Simulation summary

β-cristobalite SiO2 (space group I-42d), +1% uniaxial strain along [110] | PBEsol | calculated E_g (direct): 5.750 eV [measured: unstrained SiO2 (P42/mnm): optical gap = 8.75 eV (single crystal, 290 K, optical absorption threshold)]
rock salt indium nitride | PBEsol (remark: doubtful: the gap is so narrow that the bands may be crossed or inverted) | calculated E_g (direct): 0.922 eV [measured: InN (P63mc): band gap = 0.7 eV (photoluminescence)]
Cs3KAu2AsP (space group Pm) | DD-r2SCANH | calculated E_g (direct): 1.872 eV
LiIn2SbTe2 (space group I-4m2, #119), +1.5% biaxial strain parallel to (110), zero out-of-plane strain | r2SCAN | calculated E_g (direct): 0.686 eV